DFT results

GLLB-SC gives Cd3 Hg2 S8 Zn3 [P3m1] (uniaxial [0001] strain of -0.5%) a calculated lowest direct bandgap of 1.564 eV.
TASK gives 2H delafossite CuAlO₂ (under +6.75% shear between [11̄00] and [0001]) a calculated lowest direct bandgap of 3.281 eV.
rSCAN gives Al1 Ca2 Nb1 O6 [Fm3̄m] a calculated lowest direct bandgap of 3.550 eV.
HSE06 predicts that Mg1 Pb3 Se2 Te2 [Cmmm] has a calculated lowest direct bandgap of 0.777 eV and a median of the energy distribution of optical transitions of 3.105 eV.
rVV10 gives C18H10Cl2Sb2 [P21/c] a calculated lowest direct bandgap of 2.507 eV.
r2SCAN gives I6 Sn1 Sr2 [R3̄m] a calculated lowest direct bandgap of 2.394 eV.
r2SCAN predicts that ScAl2Ga2N5 [I-4m2] (+1% biaxial strain in the (001) plane, other dimensions held) has a calculated lowest direct bandgap of 2.955 eV.
As measured, MoO3 (orthorhombic alpha-MoO3, Pnma) has a smallest direct gap of 3.2 eV (nanostructure, diffuse reflectance spectroscopy). WC gives MoO3 [Cmcm] (-0.8% biaxial strain in the (100) plane) (remark: doubtful: the gap is so narrow that the bands may be crossed or inverted) a calculated lowest direct bandgap of 0.889 eV.
PBEsol gives Ag2 Li1 Sb1 Se4 [I4̄] (remark: doubtful: the gap is so narrow that the bands may be crossed or inverted) a calculated lowest direct bandgap of 0.123 eV.
Experiment gives unstrained Ag1 Ga1 S2 (I-42d) a band gap of 2.7 eV (300 K, thermal gap). OFR2 predicts that Ag1 Ga1 S2 [P3m1] (using the AgAlS₂ cell parameters) has a calculated lowest direct bandgap of 1.302 eV.
DD-r²SCANH predicts that C28H16N2 [C2/c] (remark: doubtful: the k-mesh, or the interpolation on it, may be too coarse) has a calculated lowest direct bandgap of 2.810 eV.
As measured, unstrained Bi2Se3 (tetradymite, R-3m) has a band gap of 0.27 eV (298 K). r²SCAN+D3(BJ) predicts that rhombohedral Bi2Se3 [R-3m] (+1.5% uniaxial strain along [1-100]) has a calculated lowest direct bandgap of 0.572 eV.
QSGW gives Al2 Ge1 Mg1 O6 [P3̄m1] a calculated lowest direct bandgap of 4.022 eV.
HSE06 gives BaAl2In2O7 [P63/m] (at 4.5 GPa) a calculated lowest direct bandgap of 4.969 eV, an isotropic shear modulus μ (Hill approximation) of 65.65 GPa, an isotropic Young's modulus in the Voigt–Reuss–Hill (VRH) scheme of 173.1 GPa, an elastic stiffness coefficient c11 of 243.7 GPa, an elastic stiffness coefficient c12 of 125.0 GPa and an elastic stiffness coefficient c13 of 102.6 GPa.
SG4 predicts that Mg4CdSe2Te3 [R3m] has a calculated lowest direct bandgap of 1.249 eV.
r2SCAN gives B1 O2 Se1 Y1 [Cmc2₁] (+2.4% [010] uniaxial strain, lateral dimensions fixed) a calculated lowest direct bandgap of 3.267 eV.
HISS gives CH₃F₂NOS [P1̄] a calculated lowest direct bandgap of 7.991 eV.
LDA gives Hg2 Mg1 Te4 Zn1 [P4̄m2] (using the CdHg₂ZnTe₄ cell parameters) a calculated lowest direct bandgap of 0.146 eV.
HSE06+D3(BJ) gives C₄H₈N₁₀O₈ [P1̄] a calculated lowest direct bandgap of 3.811 eV.
HSEsol gives Al1 As1 In2 P2 [P3m1] a calculated lowest direct bandgap of 1.285 eV and a median of the energy distribution of optical transitions of 4.771 eV.
In experiments on unstrained MgGeO3 (Pbca), the optical gap is 5.68 eV (polycrystal, 295 K, diffuse reflectance). DD-RSH-CAM predicts that MgGeO₃ ilmenite (uniaxial [11̄00] strain of -0.5%) has a calculated lowest direct bandgap of 7.930 eV.
MGGAC gives Cd2 Mg3 O6 Zn1 [P3m1] a calculated lowest direct bandgap of 0.537 eV.
Measurements on unstrained Ga2 Se1 Te2 (defect zincblende with ordered vacancy planes, F-43m) find a band gap of 1.22 eV (optical transmission and reflectance). M06 gives Ga2 Se1 Te2 [Imm2] (+2.25% [100] uniaxial strain, lateral dimensions fixed) a calculated lowest direct bandgap of 2.430 eV.
WC gives Bi2LaGaO6 [R3] (on the lattice of Bi2LaAlO6) a calculated lowest direct bandgap of 2.977 eV.
r²SCANh predicts that Ag1 Ga1 S3 Zn1 [Cm] has a calculated lowest direct bandgap of 1.912 eV.
rVV10 predicts that Mo3 S2 Se2 Te2 [Cm] (under 4.5 GPa pressure) has a calculated lowest direct bandgap of 0.894 eV.
HLE16 predicts that F4 K2 O2 Te1 [I4/m] (using the Rb₂TeO₂F₄ cell parameters) has a calculated lowest direct bandgap of 3.525 eV.
r²SCANh predicts that Rb1 Se4 Tl1 Y2 [P6̄m2] ((112̄0) in-plane biaxial strain of +1%) has a calculated lowest direct bandgap of 3.584 eV.
HSE12 predicts that NaLi2AcP2 [P-3m1] (-1.6% uniaxial strain along [0001]) has a calculated lowest direct bandgap of 2.119 eV and a median of the energy distribution of optical transitions of 5.054 eV.
HSE06+D3 gives CH₇P₇O₄ [Pc] a calculated lowest direct bandgap of 2.279 eV and a harmonic mean of the directional hole effective masses of 1.398 mₑ.
WC gives Be4 Cd1 S5 [P3m1] a calculated lowest direct bandgap of 1.007 eV.
As measured, Sb2S2Se (alloy, Pnma) has a band gap of 1.42 eV (film, optical transmission). HSE06 gives Sb2S2Se [I41md] a calculated lowest direct bandgap of 2.379 eV.